DFT results

## anatase-type ZrO2, under uniaxial strain of +3% in the [001] direction, other dimensions fixed
HSE06@PBE results
computed smallest direct gap: 6.147 eV
experimental value: unstrained ZrO2 (monoclinic, P21/c): smallest direct gap 5.3 eV (electron energy loss spectroscopy)

## ScN (P6_3/mmc), shear strain of +2.25% between the [0001] and [1-100] directions
DFT-LDA results
computed smallest direct gap: 0.945 eV
experimental value: unstrained ScN (rock-salt, Fm-3m): smallest direct gap 2.1 eV

## β-MnO2 (P4_2/mnm)
DFT (PBEsol) results
lattice constant a: 4.371 Å
lattice constant c: 2.829 Å
density: 5.343 g/cm³
mean distance to the nearest neighbour: 1.865 Å
shortest distance from O to its first shell of neighbours: 1.865 Å
longest distance from O to its first shell of neighbours: 1.875 Å
experimental value: a = 4.44 Å (polianite), density 5.08 g/cm³ (pyrolusite)

## PCl3 (P6_3)
DFT-LDA results
bulk modulus: 25 GPa